formula, symmetry, case, method, remark, result, measured
monoclinic Al4InPAs4, "Cm, #8", -, LAK, doubtful, mean electron effective mass 0.36 m_e, -
IrNiCu2Al4, Cmm2, "Pt substituting for Ir, 1 in 4", HSE06, -, density of states within about 0.4 eV of the Fermi level 0.216 states/eV per atom, -
monoclinic Ga2Au8Mg(1 1 0) slab, "C2/m, #12", d_slab = 7.7 Å, HSE06, -, work function 4.89 eV, -
monoclinic K2P2O5F2, "C2/c, #15", -, HSE12, -, calculated widest gap near the Fermi level 7.644 eV; calculated gap between filled and empty levels 7.644 eV, -
Au3BaGe, -, "(100) thin film, ~12 Å thick, indexed on the ordered crystal's axes", HSE06, -, work function 3.76 eV, -
Ba3AuAg3, C2/m, "(001) surface, 15.9 Å film", r2SCAN+SOC, -, work function 2.43 eV, -
trigonal LiRbGeF6, "P312, #149", -, LDA, -, mean electron effective mass 0.72 m_e, -
chalcopyrite InAgTe2, -, "substitutional Sc impurity at the In site (ScIn), site fraction 1/8", LDA, doubtful: it includes the strain energy of another functional's geometry, substitution energy -1.39 eV, -
rhombohedral Zn5HgS4Te2, "R3, #146", "neutral Hg antisite on the S site (HgS) (site 1 of 2), 24-atom supercell", HSE06, -, calculated widest gap near the Fermi level 1.335 eV; calculated gap between filled and empty levels 1.335 eV, -
HgGa2Po4, I-42m, -, PBEsol, -, volume 33.8 Å³/atom, -
orthorhombic Al3CuInMg2Ge2, "Amm2, #38", -, MS-PBEl, -, formation energy -0.10 eV/atom, -
tetragonal Zn4Pt2La, "P4_2/mnm, #136", -, PBEsol, -, calculated band gap 0.00 eV, -
orthorhombic ZnCs2Si(0 1 0) slab, "Cmcm, #63", d_slab = 7.8 Å, HSE12s, doubtful: it includes the strain energy of another functional's geometry, surface energy 0.25 J/m2, -
Sc4RhAg3, P4/mmm, -, HSE06, -, density of states within about 0.4 eV of the Fermi level 0.573 states/eV per atom, -
Bi2SbGaTe6, -, sheet, LDA, -, ionization energy 5.34 eV, -
alpha′-InAg3, "Pm-3m, #221", "substitutional Lu impurity at the Ag site (LuAg), site fraction 1/24", HISS, doubtful, density of states within about 0.4 eV of the Fermi level 0.278 states/eV per atom, -
defect stannite Ga2ZnSe4, -, -, optB88-vdW, -, calculated widest gap near the Fermi level 1.153 eV; calculated gap between filled and empty levels 1.153 eV, "band gap 2.32 eV (defective stannite, single crystal, 298 K, optical absorption)"
MgHf4N5, I4/m, -, PET-OMat-S (machine-learned potential), without LO-TO splitting, highest zone-center phonon frequency 542 cm-1, -
monoclinic Ga2In4SbP5, "C2, #5", -, LDA, doubtful: it includes the strain energy of another functional's geometry, energy of mixing from In2GaP3 and In2GaSb3 in the P-4m2 structure 27.72 meV/atom, -
monoclinic Al2GaSb3(0 1 0) slab, "Cc, #9", d_slab = 13.0 Å, HSE06, -, calculated smallest direct gap 1.611 eV, -
Zn2SSe, Pmm2, "neutral Li interstitial, 24-atom cell", r2SCAN, -, largest shift of a host atom 0.183 Å, -
rhombohedral Al3GaCo3, "R-3m, #166", -, AM05, -, calculated band gap 0.00 eV, -
orthorhombic Zn4CdSe4Te(0 1 0) slab, "Imm2, #44", d_slab = 8.2 Å, HSE06, -, calculated band gap 1.93 eV, -
Ca2MnTaO6, P21/m, -, LDA, -, density of states within about 0.4 eV of the Fermi level 0.111 states/eV per atom; spin polarisation near the Fermi level 93.90 %; largest spin moment on one atom 3.578 μB, -
hexagonal AuKCl2(11-20) slab, "P6_3/mmc, #194", d_slab = 7.4 Å, PBEsol, -, ionization energy 5.81 eV, -
YGaI4, C2/m, -, rVV10, -, volume 40.3 Å³/atom, -
orthorhombic Ga2AsSb(1 0 0) slab, "Pmn2_1, #31", d_slab = 10.4 Å, HSE06, -, calculated smallest direct gap 1.217 eV, "bulk GaAs0.5Sb0.5 (alloy, F-43m): band gap 0.81 eV"
tetragonal NbZr2Si2, "P4/mbm, #127", "substitutional W impurity at the Nb site (WNb), site fraction 1/6", PBEsol, -, density of states within about 0.4 eV of the Fermi level 0.450 states/eV per atom, -
Ti3Ge, Cmcm, "(110) surface, 10.0 Å film", MVS, -, work function 3.55 eV, -
tetragonal Ni3Pd5, "P4/mmm, #123", "substitutional Ag impurity at the Ni site (AgNi) (site 1 of 2), Ag doping level: 8.33%", PBEsol, -, lattice constant a 2.696 Å; lattice constant c 14.64 Å; mean distance from the doped site to its 12 nearest neighbours 2.676 Å; change in volume per atom 1.405 %, -
PdAg2, Pnma, "neutral Ag vacancy (site 1 of 2), 36-atom cell", r2SCAN, -, mean outward shift of the defect site's first shell of neighbours -0.037 Å; largest shift of a host atom 0.168 Å, -
orthorhombic In3Au4MgSr2, "C222, #21", "substitutional Cd impurity at the Au site (CdAu) (site 1 of 3), site fraction 1/12", r2SCAN+SOC, -, density of states within about 0.4 eV of the Fermi level 0.459 states/eV per atom, -